Computed values

| formula | symmetry | system | functional | remark | result | measured |
|---|---|---|---|---|---|---|
| EuAg$_2$Si$_2$ | I4/mmm | (110)-plane biaxial strain: +1.6% | PBEsol | - | volume per atom 19 A^3/atom | unstrained EuAg2Si2 (I4/mmm): volume = 19.37 Å³/atom (diffraction) |
| Sr$_2$RuO$_4$ | I4/mmm | under 15 GPa pressure | LDA | - | average DOS within approximately ±0.2 eV of the Fermi level 0.412 states/eV per atom | - |
| Ba2Ir3Pt | R-3m | - | PBEsol | - | volume per atom 20 A^3/atom | - |
| alpha-Y$_2$Si$_2$O$_7$ | - | under uniaxial strain of +1% in the [001] direction | PBEsol | - | lowest optical-branch frequency at the BZ center (negative for an imaginary mode) 50.69 1/cm; ε$_∞$ (isotropic average) 3.551; polarization-averaged long-wavelength refractive index 1.884 | unstrained Y2Si2O7 (phase not stated): refractive index = 1.744 (at 589 nm, greatest principal value) |
| Cu$_4$Al | P2$_1$3 | - | PBEsol+D3(BJ) | doubtful | average DOS within approximately ±0.4 eV of the Fermi level 0.308 states/eV per atom | - |
| PtSSe | P3m1 | +1.5% biaxial strain in the (0001) plane | rev-vdW-DF2 | - | volume per atom 19 A^3/atom | - |
| CTe$_2$ | Ibam | - | HSE06+D3(BJ) | - | Voigt–Reuss–Hill shear modulus 8.10 GPa; polycrystalline Young's modulus (Hill) 18.73 GPa; ν$_{VRH}$ 0.157 | - |
| Cu$_2$CrGeSe$_4$ | I$\bar{4}$2m | +3% biaxial strain in (001), no Poisson relaxation | r2SCAN | - | calculated band gap 0.0 eV | - |